MgCdMn2O4 [Pm] by MACE-MPA-0 (machine-learned potential) => bulk modulus 94 GPa
GaAlNSb [Pmm2] by GGA-PBE => bulk modulus 73 GPa
TiWCo$_{4}$ [R-3m] by MACE-MPA-0 (machine-learned potential) => bulk modulus 197 GPa
CdHg$_{3}$S$_{3}$Te [P3m1] by Stillinger-Weber (force field) => bulk modulus 58 GPa
ZrSi [Fm-3m] by DFT-LDA => bulk modulus 127 GPa
CdPbSSe [R3m] by PET-MAD-S 1.6 (machine-learned potential) => bulk modulus 61 GPa
Fe4CoPt5 [P4/mmm] by PET-OMat-S (machine-learned potential) => bulk modulus 193 GPa
rock-salt SnS by SevenNet-0 (machine-learned potential) => bulk modulus 53 GPa; vs expt.: SnS (Pnma): bulk modulus 38.68 GPa (polycrystal, 97% dense, ultrasonic speeds)
HfZrGe2O8 [I-4] by MACE-MPA-0+D3(BJ) (machine-learned potential) => bulk modulus 220 GPa
MgCdZn$_{3}$Te$_{5}$ [R3m] by PET-OMat-S (machine-learned potential) => bulk modulus 39 GPa
ZrSiO$_{4}$ [F-43m] by r²SCAN => bulk modulus 110 GPa; vs expt.: ZrSiO4 (phase not stated): bulk modulus 228 GPa
Cd$_{3}$ZnTe$_{4}$ [P-43m] by CHGNet 0.3.0 (machine-learned potential) => bulk modulus 34 GPa
Cd$_{2}$Zn$_{3}$S$_{4}$Se [R3m] by Stillinger-Weber (force field) => bulk modulus 80 GPa
GaSb-I by PBE+D3(BJ) => bulk modulus 49 GPa; vs expt.: bulk modulus 55 GPa (cubic)
Heusler MnNi$_{2}$Sb by r²SCAN => bulk modulus 149 GPa
PbMg$_{2}$I$_{6}$ [R3m] by MACE-MPA-0+D3(BJ) (machine-learned potential) => bulk modulus 17 GPa
L12 CdPt$_{3}$ by GGA-PBE (remark: doubtful) => bulk modulus 191 GPa
RuCoIr [I4mm] by PET-OMat-S (machine-learned potential) => bulk modulus 247 GPa
PdNi [P-3m1] by EAM (force field) => bulk modulus 149 GPa
CuPdOSe [Cm] by PET-OMat-S (machine-learned potential) => bulk modulus 103 GPa
galena (PbS) [Fm-3m], started as R3m by GGA-PBE => bulk modulus 55 GPa; vs expt.: bulk modulus 62.2 GPa (galena, single crystal, 298 K, from single-crystal elastic constants)
Li$_{2}$Mg$_{3}$As$_{2}$Te [P4/mmm] by PET-OMAD-S (machine-learned potential) => bulk modulus 48 GPa
rock-salt HfC by GGA-PBE => bulk modulus 241 GPa; vs expt.: bulk modulus 241 GPa (298 K)
Sb [Im-3m] by PET-OMat-S (machine-learned potential) => bulk modulus 62 GPa; vs expt.: Sb (R-3m): bulk modulus 38.3 GPa (298 K)